MACE-MPA-0 (machine-learned potential) run on KCs4CuO2Se in P4/mmm, tetragonal (remark: without LO-TO splitting) finished: highest-frequency Γ mode without LO–TO splitting = 609 cm-1
GGA-PBEsol run on Cr2AlB in P63/mmc, hexagonal, uniaxial strain ∥ [11-20]: +1.6% (remark: without LO-TO splitting) finished: highest-frequency Γ mode without LO–TO splitting = 732 cm-1
r²SCAN run on TlInCd2F4Cl2 in I4mm, tetragonal (remark: without LO-TO splitting) finished: highest-frequency Γ mode without LO–TO splitting = 410 cm-1
BEEF-vdW run on Ru4GeSi3 in R3 (remark: without LO-TO splitting) finished: highest-frequency Γ mode without LO–TO splitting = 419 cm-1
HSE run on Zn3In2O6 in R3m, rhombohedral, +1.5% equibiaxial strain in (0001) (remark: without LO-TO splitting) finished: highest-frequency Γ mode without LO–TO splitting = 665 cm-1
CHGNet 0.3.0 (machine-learned potential) run on B2 RuAl in Pm-3m, -3% uniaxial strain along [111] (remark: without LO-TO splitting) finished: highest-frequency Γ mode without LO–TO splitting = 232 cm-1
r²SCAN run on Ti3MoIr2 in Cmmm, orthorhombic, -0.5% equibiaxial strain in (001) (remark: without LO-TO splitting) finished: highest-frequency Γ mode without LO–TO splitting = 299 cm-1
GGA-PBEsol run on PdAl2 in Fm-3m (remark: without LO-TO splitting) finished: highest-frequency Γ mode without LO–TO splitting = 283 cm-1
r2SCAN+D3(BJ) run on HfZr2S2Se4 in P3m1, trigonal, at 1.5 GPa (remark: without LO-TO splitting) finished: highest-frequency Γ mode without LO–TO splitting = 329 cm-1
PET-OMat-S (machine-learned potential) run on NbMo4Si in Amm2 (remark: without LO-TO splitting) finished: highest-frequency Γ mode without LO–TO splitting = 281 cm-1
GGA-PBEsol run on LiMgSb in P63mc, hexagonal (remark: without LO-TO splitting) finished: highest-frequency Γ mode without LO–TO splitting = 272 cm-1
GGA-PBEsol run on ordered AgGa0.5Al0.5Se2 in I-42m, tetragonal (remark: without LO-TO splitting) finished: highest-frequency Γ mode without LO–TO splitting = 356 cm-1
SOGGA run on cubic antiperovskite Ca3GeO in Pm-3m, cubic (remark: without LO-TO splitting) finished: highest-frequency Γ mode without LO–TO splitting = 348 cm-1
r²SCAN run on Al2Se3 in Cc, monoclinic (remark: without LO-TO splitting) finished: highest-frequency Γ mode without LO–TO splitting = 425 cm-1
HSE12 run on Pd3Zn in Pm-3m, cubic (remark: without LO-TO splitting) finished: highest-frequency Γ mode without LO–TO splitting = 219 cm-1
GGA-PBEsol run on Zr2SiSb3 in P-4m2, tetragonal (remark: without LO-TO splitting) finished: highest-frequency Γ mode without LO–TO splitting = 283 cm-1
PET-OMAD-S (machine-learned potential) run on Hf3Au2 in I4/mmm, tetragonal (remark: without LO-TO splitting) finished: highest-frequency Γ mode without LO–TO splitting = 142 cm-1
LDA run on Ca6Se3S2 in C2/m, monoclinic (remark: without LO-TO splitting) finished: highest-frequency Γ mode without LO–TO splitting = 265 cm-1
GGA-PBEsol run on TiMnO3-I (remark: not the ground state; without LO-TO splitting) finished: highest-frequency Γ mode without LO–TO splitting = 624 cm-1 [experimental value: highest zone-centre phonon = 684 cm⁻¹ (ilmenite, ceramic, 300 K, Raman spectroscopy)]
HSE run on InSbO4 in Cmcm (remark: without LO-TO splitting) finished: highest-frequency Γ mode without LO–TO splitting = 824 cm-1
r²SCAN run on CuTlTe2 in I-42d, -0.5% biaxial strain in the (001) plane (remark: without LO-TO splitting) finished: highest-frequency Γ mode without LO–TO splitting = 170 cm-1
GGA-PBEsol run on K2MoOBr5 in I4mm, tetragonal (remark: without LO-TO splitting) finished: highest-frequency Γ mode without LO–TO splitting = 957 cm-1
GGA-PBEsol run on GaTaO4 in F-43m, cubic (remark: without LO-TO splitting) finished: highest-frequency Γ mode without LO–TO splitting = 1039 cm-1
PBEsol+D3 run on Cs3SeO4H in P-43m, cubic (remark: without LO-TO splitting) finished: highest-frequency Γ mode without LO–TO splitting = 735 cm-1